formula & symmetry & system & theory & volume [Å³/atom] & experimental value \\
\hline
Sn$_2$TaSe$_4$Te$_2$ & P3m1, #156 & - & r2SCAN+rVV10 & 26.9 & - \\
Ga3AlSb4 & Amm2 & +2.4% uniaxial strain along [001] & r2SCAN meta-GGA & 29.3 & - \\
AcCuSeO$_6$ & P312, #149 & - & r2SCAN meta-GGA & 13.0 & - \\
dilithium oxide & P4$_2$/mnm, #136 & under uniaxial strain of +1.5% in the [100] direction & PET-MAD-S 1.6 (machine-learned potential) & 9.4 & unstrained Li2O (Fm-3m): volume 8.23 Å³/atom (diffraction) \\